DFT results

Pd2Se3 (space group Pmmn) by r2SCAN => volume 24.9 Å^3/atom
Pt6Cd2B (space group Fm-3m) by r2SCAN => volume 15.3 Å^3/atom
Ti2Sn3O10 (space group P-42_1m) by r2SCAN => volume 11.4 Å^3/atom
LaFeTeO6 (space group P-31c) by r2SCAN => volume 13.6 Å^3/atom
kappa-Hf9W4Fe by r2SCAN => volume 19.7 Å^3/atom
Fe5Zn4 (space group I4/mmm) by r2SCAN => volume 12.5 Å^3/atom
La2Au3Al4Ge (space group P-4m2) by r2SCAN => volume 20.7 Å^3/atom
Ti2ON (space group P4/mmm) by r2SCAN => volume 9.6 Å^3/atom
La3RhPd (space group P21/c) by r2SCAN => volume 28.5 Å^3/atom
AgCuCdSiSe4 (space group I-4) by r2SCAN => volume 23.9 Å^3/atom
NaHoSe2 (space group R-3m) by r2SCAN => volume 25.2 Å^3/atom
HgZnS2 (space group P3m1) by HSE06 => volume 22.9 Å^3/atom
Ca2AlO4 (space group I4/mmm) by r2SCAN => volume 11.4 Å^3/atom
wolframite-type MgWO4 (space group P2/c) by r2SCAN => volume 10.9 Å^3/atom [experiment: volume 11.00 Å³/atom (diffraction)]
τ-boride Hf2Ni21B6 by r2SCAN => volume 9.9 Å^3/atom
Mn3Si2Se6 (space group P-31c) by r2SCAN => volume 22.5 Å^3/atom
Cd5Te4Se (space group R3m) by r²SCAN+rVV10 => volume 33.3 Å^3/atom
NbPd2Te3 (space group P2_1/m) by r²SCAN+rVV10 => volume 24.7 Å^3/atom
CsSH (space group I4/m) by r2SCAN => volume 26.3 Å^3/atom
HfMo2O8 (space group C2/m) by r²SCAN+rVV10 => volume 14.2 Å^3/atom
Sc2CoZn (space group Fm-3m) by r2SCAN => volume 17.1 Å^3/atom
CePt3 (space group Pm-3m) by r2SCAN => volume 17.8 Å^3/atom
2H-CuAlO2 by r2SCAN => volume 9.9 Å^3/atom [experiment: volume 9.99 Å³/atom (diffraction)]
Ba2InO3Cl (space group P4/nmm) by r²SCAN+rVV10 => volume 19.0 Å^3/atom
TiPdSi (space group Pnma) by r2SCAN => volume 14.7 Å^3/atom
Bi5S7 (space group C2/m) by r²SCAN+rVV10 => volume 25.7 Å^3/atom
orthorhombic perovskite CaZrO3 by r2SCAN => volume 12.9 Å^3/atom [experiment: volume 12.87 Å³/atom (diffraction)]
K3Sr3Zn (space group Imm2) by r2SCAN => volume 57.3 Å^3/atom
Sb2TeS2 (space group R-3m) by r²SCAN+rVV10 => volume 27.0 Å^3/atom
inverse spinel Zn2SnO4 (space group P4_122) by HSE06 => volume 11.6 Å^3/atom
La8Nb7VO32 (space group P2) by r²SCAN+rVV10 => volume 13.8 Å^3/atom
HfPt5P (space group P4/mmm) by r2SCAN => volume 15.8 Å^3/atom